{"formula": "ordered Ga₀.₅Al₁.₅NP", "sg": "P3m1, No. 156", "xc": "HSE06", "mean atomic volume [A^3/atom]": 15}
{"formula": "half-Heusler NbIrGe", "case": "[111] axis strained uniaxially by +3%", "xc": "r²SCAN", "mean atomic volume [A^3/atom]": 18, "observed": "unstrained NbIrGe (Pnma): volume = 15.52 Å³/atom (diffraction)"}
{"formula": "ordered Hf₀.₅Zr₀.₅S₀.₇₅Se₁.₂₅", "sg": "P3m1, No. 156", "case": "(0001) in-plane biaxial strain of -1.5%", "xc": "rev-vdW-DF2", "mean atomic volume [A^3/atom]": 23}
{"formula": "Au₂CuSn", "sg": "P4/mmm, No. 123", "xc": "PET-OMat-S (machine-learned potential)", "E_f [eV atom⁻¹]": 0.0}
{"formula": "CdSe", "sg": "P4₂/mnm, No. 136", "case": "lattice fixed to that of CdS", "xc": "HSE06", "calculated Eg (direct) [eV]": 2.027, "observed": "unstrained CdSe (P63mc): band gap = 1.74 eV (300 K)"}
{"formula": "ZrGeO₄", "sg": "Cmmm, No. 65", "case": "biaxially strained by +3% in the (001) plane, cell otherwise fixed", "xc": "GAM", "remark": "without LO-TO splitting", "highest Γ-point phonon frequency [cm-1]": 677, "observed": "unstrained ZrGeO4 (I41/a): highest zone-centre phonon = 802 cm⁻¹ (powder, Raman spectroscopy)"}
{"formula": "ordered Cs₀.₈K₀.₂H", "sg": "R3̄m, No. 166", "xc": "PBEsol", "mean atomic volume [A^3/atom]": 29}
{"formula": "chalcopyrite AgInSe₂", "sg": "I4̄2d, No. 122", "xc": "HSE06", "calculated Eg (direct) [eV]": 0.873, "observed": "band gap = 1.22 eV (single crystal, 295 K, optical absorption edge)"}
{"formula": "BaSi2", "sg": "P4332", "case": "+2% biaxial strain in the (111) plane", "xc": "PBEsol", "mean atomic volume [A^3/atom]": 25, "observed": "unstrained BaSi2 (P-3m1): volume = 25.20 Å³/atom (diffraction)"}
{"formula": "BeMg2ZnS4", "sg": "P-42m", "xc": "r²SCAN", "one-third of the trace of the high-frequency dielectric tensor": 4.455, "static refractive index n(0) averaged over directions": 2.111, "refractive index difference ne − no": -0.032}
{"formula": "V₂Mn", "sg": "I4/mmm, No. 139", "xc": "PBEsol", "remark": "without LO-TO splitting", "highest Γ-point phonon frequency [cm-1]": 361}
{"formula": "Ba₂ZrPbO₆", "sg": "Fm3̄m, No. 225", "case": "+1% strain along the [111] axis, no transverse cell relaxation", "xc": "r²SCAN", "static dielectric constant κ": 40}
{"formula": "ZrRuTe", "sg": "F-43m", "case": "+0.8% uniaxial strain along [111]", "xc": "N12", "strain-induced change in total energy [meV/atom]": 0.699, "axial stress under uniaxial loading (tensile positive) [GPa]": 1.449}
{"formula": "NaHClBr", "sg": "Cm", "xc": "LDA", "directionally averaged hole effective mass (harmonic mean) [m_0]": 1.786}
{"formula": "WRu3", "sg": "P63/mmc", "case": "on the lattice of TaRu3", "xc": "PBEsol", "lowest optical-branch frequency at the BZ center (negative for an imaginary mode) [cm-1]": 93.27}
{"formula": "MgGeAs₂", "sg": "Pna2₁, No. 33", "xc": "r2SCAN-L", "E_f [eV atom⁻¹]": -0.3}
{"formula": "S", "sg": "P3₂21, No. 154", "case": "+1.5% strain along the [0001] axis, no transverse cell relaxation", "xc": "LDA", "remark": "doubtful: it relaxed to a cell whose proportions differ from the given one's by over 8%", "calculated band-gap energy [eV]": 1.4, "observed": "unstrained S (Fddd): band gap = 2.5 eV"}
{"formula": "Hf₄N₄SO", "sg": "Cmmm, No. 65", "xc": "r²SCAN", "remark": "doubtful: the cell and its end members may not have kept one structure", "mixing energy relative to Hf₂N₂O and Hf₂N₂S in the I4/mmm structure [meV/atom]": 69.61}
{"formula": "Li₃CuCl₄", "sg": "R3m, No. 160", "xc": "HSE06", "calculated band-gap energy [eV]": 3.7}
{"formula": "HfTi₂Cu₃", "sg": "P3̄m1, No. 164", "xc": "MS-B86bl", "remark": "doubtful: it includes the strain energy of another functional's geometry", "E_f [eV atom⁻¹]": -0.1}
{"formula": "Ta3MoN2", "sg": "P3m1", "xc": "r²SCAN", "mean atomic volume [A^3/atom]": 13}
{"formula": "AlPdAu₆", "sg": "I4/mmm, No. 139", "case": "lattice fixed to that of MgPdAu₆", "xc": "PBEsol", "remark": "without LO-TO splitting", "highest Γ-point phonon frequency [cm-1]": 210}
{"formula": "Y₂NS", "sg": "R3m, No. 160", "xc": "r²SCAN", "ρ(300 K) [micro-ohm cm]": 59}
{"formula": "Mg₅ZnO₆", "sg": "P3̄m1, No. 164", "xc": "r²SCAN", "E_f [eV atom⁻¹]": -2.7}